{"compound": "LiNaNb2O6", "space_group": "R3", "system": "-2% biaxial strain in the (11-20) plane", "method": "PET-OMat-S (machine-learned potential)", "strain energy per atom [meV/atom]": 5.886, "avg. in-plane stress (+ = tension) [GPa]": -4.078}
{"compound": "AlTaO4", "space_group": "I41md", "method": "GGA-PBEsol", "volume [Å^3/atom]": 10.3, "measured": "AlTaO4 (C2/m): volume = 11.73 Å³/atom (diffraction)"}
{"compound": "RbS2Y", "space_group": "R-3m", "system": "+2% biaxial strain in the (11-20) plane, other dimensions held", "method": "GGA-PBEsol", "wavenumber of the lowest-lying optical phonon at the Brillouin zone centre (negative if imaginary) [cm⁻¹]": 69.98}
{"compound": "Cd3Pd3Sb2", "space_group": "Pm", "system": "+1% biaxial strain in the (010) plane", "method": "GGA-PBEsol", "volume [Å^3/atom]": 19.3}